Calculated properties

We ran r²SCAN on Ag2Sr3 in R-3 and found that its theoretical density is 4.44 g/cm3, its formation energy ΔEcp relative to the most competing phases is -3 meV atom⁻¹, its atomisation energy per atom is 2.46 eV/atom and its total density of states (TDOS) at EF is 0.65 per eV per atom. We ran Boltzmann equation in the hybrid HSE06 on VNbO4 in C2/m (temperature: 300) and found that its mean relative phonon linewidth at 300 K (BTE, HSE06) is 1.65 % and its off-diagonal fraction κOD/κL at 300 K from phonon Boltzmann transport at the HSE06 level is 4.06 %. When ZrY3N4 in C2/m is calculated with r²SCAN, the lowest principal value of ρe-ph at 300 K from the r2SCAN functional is 17.01 micro-ohm cm, the maximum-to-minimum directional resistivity ratio from the r²SCAN functional is 1.06, the phonon-limited resistivity at 77 K from the Ziman formula (r2SCAN) is 0.93 micro-ohm cm, the r2SCAN relative temperature coefficient of the electron-phonon resistivity, d(ln ρ)/dT, at 300 K is 0.476 % per K, the electron transport lifetime τtr at 300 K (Drude model, r2SCAN) is 13.7 fs and the ħω_p (r²SCAN) is 4.53 eV. When Pd3AgS4 in P4_2/m is calculated with r²SCAN+rVV10, the r2SCAN BTE mean free path Λ50 at 50% thermal conductivity accumulation at 300 K is 79.0 nm and the r2SCAN BTE 4ph share of heat-carrying phonon scattering at T = 300 K is 11.9 %. When a (11-20)-oriented surface of Bi2Hg in P-3m1 is calculated with r²SCAN+rVV10, the surface energy is 0.48 J/m^2. We ran r²SCAN+rVV10 on Tl3SiTe3 in P-1 and found that its bulk modulus is 21 GPa. When Nb3Sb2Te5 in I-43m is calculated with HSE06, the theoretical energy band gap is 1.25 eV. When Sn2MnLa6S14 in P3 is calculated with r²SCAN, the theoretical density is 4.65 g/cm3, the formation energy ΔEcp relative to the most competing phases is -5 meV atom⁻¹ and the atomisation energy per atom is 5.12 eV/atom. We ran Boltzmann equation in r²SCAN on Mg2Te3O8 in C2/c and found that its wave-like tunneling fraction of the lattice thermal conductivity at 300 K from the Boltzmann transport equation with r2SCAN is 13.00 %, its highest-to-lowest directional ratio of lattice thermal conductivity κl at 300 K obtained by solving the BTE with r2SCAN force constants is 1.42, its r2SCAN BTE phonon thermal conductivity κph in the direction of poorest heat conduction at 300 K is 2.79 W/m·K, its mean relative phonon linewidth at 300 K (BTE, r2SCAN) is 2.30 % and its r2SCAN BTE lattice thermal conductivity at 300 K, averaged over x, y and z is 3.23 W/m·K. When Y4AsTe3 in Cmmm (gap: HSE06) is calculated with Meep, on PBEsol, the two-pitch best-focus delta of the mask is 7.8 nm and the image contrast of the mask's dense lines is 93.8 %. When a (111)-oriented surface of InTe5 in Cm is calculated with r²SCAN+rVV10 (remark: perhaps lowered by a distortion), the surface energy is 0.29 J/m^2. When PdSc2S in Cmcm is calculated with r²SCAN+rVV10, the shear modulus μ is 48 GPa and the E-modulus is 125 GPa. In experiments on Fe3CaO5 (Cmcm), the volume is 10.62 Å³/atom (diffraction). When Fe3CaO5 in Cmcm is calculated with r²SCAN+U, the cell volume per atom is 10.7 Å³/atom. We ran r²SCAN on Pd9Mn2Y in P4/mmm and found that its bulk modulus is 152 GPa. When ordered MgSe0.2S0.8 in R-3m is calculated with HSE06, the theoretical minimum direct band gap is 3.90 eV, the theoretical Eg (with SOC) is 2.78 eV, the theoretical density is 3.02 g/cm3 and the formation energy ΔEcp relative to the most competing phases is 12 meV atom⁻¹. We ran PBEsol on Mn3Pd3Au2 in Cmmm and found that its mean current spin polarization ⟨P⟩ (e-ph scattering only) is -3 %, its max. current spin polarization P_max over all directions (e–ph scattering only) is 11 %, its absolute value of the average spin polarisation of the phonon-limited current is 3 % and its phonon-limited resistivity along the most conductive direction at 300 K is 10.82 micro-ohm cm. We ran r²SCAN on AlCo2 in P-3m1 and found that its site magnetic moment (max.) is 2.23 Bohr magnetons, its μ_0M_s is 0.97 T, its absolute spin polarisation at the Fermi level is 22 % and its energetic preference for ferromagnetism over the lowest-lying alternative ordering is 59 meV per magnetic atom. When GaZnPS in Pmn2_1 is calculated with r²SCAN, the shear modulus μ is 45 GPa and the E-modulus is 115 GPa. We ran r²SCAN on Cu3Au-type PtNi3 and found that its theoretical density is 12.96 g/cm3, its formation energy ΔEcp relative to the most competing phases is -10 meV atom⁻¹, its atomisation energy per atom is 5.00 eV/atom and its total density of states (TDOS) at EF is 1.29 per eV per atom. We ran r²SCAN on Li8CaZn4 in I4/mmm and found that its r2SCAN electron-phonon resistivity at 300 K in the lowest-resistivity direction, including any SOC correction is 8.12 micro-ohm cm. When B2 RuZr (spin-orbit: if heavy) is calculated with r²SCAN, the ρ(300 K) for 8 nm × 8 nm wire (r2SCAN, SOC-corrected where applicable) is 30.5 micro-ohm cm. We ran an optimally tuned hybrid with spin-orbit coupling on BeZnTe2 in I-42d and found that its theoretical energy band gap is 2.87 eV. When a (11-20)-oriented surface of Al3RuSc2 in P6_3/mmc is calculated with r²SCAN, the work function Φ is 3.94 eV. We ran HSE06 on Pb2TiO9As2 in C2/c and found that its theoretical energy band gap is 3.73 eV. When Cu2BaGeS4 in P3_121 is calculated with strained cells' levels (r²SCAN, without spin-orbit coupling), the electron deformation potential is 4.9 eV. When SnZr3O8 in P-43m is calculated with r²SCAN, the theoretical density is 6.41 g/cm3, the formation energy ΔEcp relative to the most competing phases is 48 meV atom⁻¹ and the atomisation energy per atom is 6.81 eV/atom. When BiLiSi2O6 in C2/c is calculated with r²SCAN, the formation energy from the elements is -2.51 eV/atom. When ordered Mg0.8Cd0.2Se in P3m1 is calculated with phonons at Γ and the response to a field (r²SCAN+rVV10), the ε_static as supplied to AMSET is 7.2 and the ħω_po is 37 meV. When a (001)-oriented surface of ScTaP2O12S in Cc is calculated with r²SCAN, the surface energy is 1.23 J/m^2. When a (100)-oriented surface of CuCsSe2 in P2_1/c is calculated with r²SCAN, the surface energy is 0.12 J/m^2. When Fe16Hf6Si7 in Fm-3m is calculated with r²SCAN, the theoretical density is 9.34 g/cm3, the formation energy ΔEcp relative to the most competing phases is 61 meV atom⁻¹, the atomisation energy per atom is 5.44 eV/atom and the total density of states (TDOS) at EF is 0.69 per eV per atom. When MoTeS in P-3m1 (temperature: 300) is calculated with HSE06+D3, the BTE-calculated κ_latt in the direction of easiest heat flow at 300 K (DFT-HSE06) is 47.06 W/m·K, the isotropic average of κl at 300 K in the absence of isotopic disorder (HSE06 Boltzmann transport calculation) is 37.01 W/m·K, the four-phonon scattering fraction for heat-carrying phonons at 300 K (BTE, HSE06) is 2.0 %, the MFP below which phonons contribute 50% of κ_lat at 300 K (HSE06, BTE) is 127.5 nm, the aa component of the lattice thermal conductivity tensor at 300 K (phonon Boltzmann equation, DFT-HSE06) is 47.06 W/m·K and the phononic thermal conductivity κph parallel to the crystallographic b axis at 300 K from the BTE at the HSE06 level is 47.06 W/m·K.